Computed values

Mn6Co5Ni [Immm] / r²SCAN / volume per atom: 11.6 A^3/atom
MgRh4Zn2In [P4/mmm] / r²SCAN / volume per atom: 14.4 A^3/atom
C8H16Br2CuN8O2 [P21/c] / r²SCAN+rVV10 / volume per atom: 10.3 A^3/atom
Mg2(AsO4)F [Cc] / r²SCAN / volume per atom: 11.7 A^3/atom
KNaCdO2 [C2/c] / r²SCAN / volume per atom: 17.1 A^3/atom
ordered MoTe0.5Se1.5 [P-6m2] / r²SCAN+rVV10 / volume per atom: 21.8 A^3/atom
La5RhAg4 [P4/mmm] / r²SCAN / volume per atom: 26.7 A^3/atom
Ba4Ge3S9Cl2 [P6_3] / r²SCAN+rVV10 / volume per atom: 27.8 A^3/atom [lab value: volume = 27.96 Å³/atom (293 K, diffraction)]
Li4PtTiO6 [C2] / r²SCAN / volume per atom: 8.9 A^3/atom
C17H13NOS2 [P-1] / r²SCAN+rVV10 / volume per atom: 10.1 A^3/atom
Mg8SnBi2 [C2/m] / r²SCAN / volume per atom: 24.1 A^3/atom
YFeSn2 [P-1] / r²SCAN / volume per atom: 23.4 A^3/atom
La2ScCrSe6 [P2_1/c] / r²SCAN / volume per atom: 24.7 A^3/atom
TiMo7 [R-3m] / r²SCAN / volume per atom: 15.6 A^3/atom
Zr6RuSi2 [P-62m] / r²SCAN / volume per atom: 19.7 A^3/atom
Ba6PtCu [P-31c] / r²SCAN / volume per atom: 51.3 A^3/atom
BaZnBiAs [I4/mmm] / r²SCAN+rVV10 / volume per atom: 28.1 A^3/atom
Zr3Br2Cl4 [P3m1] / r²SCAN+rVV10 / volume per atom: 23.1 A^3/atom
C4H3Cl4O4Rb [P-1] / r²SCAN+rVV10 / volume per atom: 15.2 A^3/atom [lab value: volume = 16.44 Å³/atom (295 K, diffraction)]
Sr2Pd4Ga3Ge [P-4m2] / r²SCAN / volume per atom: 19.9 A^3/atom
Ca4Ta2O9 [P2_1/c] / r²SCAN / volume per atom: 12.7 A^3/atom
La2CoZnIn [P4/mmm] / r²SCAN / volume per atom: 25.6 A^3/atom
Ti6Rh2N [P2_1/c] / r²SCAN / volume per atom: 14.9 A^3/atom
Y5Rh4Au [P4/mmm] / r²SCAN / volume per atom: 20.6 A^3/atom
Cs2Co2PaO6 [P2_1/m] / r²SCAN+U / volume per atom: 19.0 A^3/atom
C18H10O3S3 [P-1] / r²SCAN+rVV10 / volume per atom: 10.8 A^3/atom
CaLa3Si8 [P-4m2] / r²SCAN / volume per atom: 21.6 A^3/atom
C19H14O2S3 [P-1] / r²SCAN+rVV10 / volume per atom: 10.7 A^3/atom
Tb3Cu4Si4 [Immm] / r²SCAN / volume per atom: 16.8 A^3/atom [lab value: volume = 16.72 Å³/atom (diffraction)]
Rh6PtGa [C2/m] / r²SCAN / volume per atom: 13.9 A^3/atom
LaYBr6 [C2/m] / r²SCAN+rVV10 / volume per atom: 35.3 A^3/atom
C10H14O2 [Cc] / r²SCAN+rVV10 / volume per atom: 8.1 A^3/atom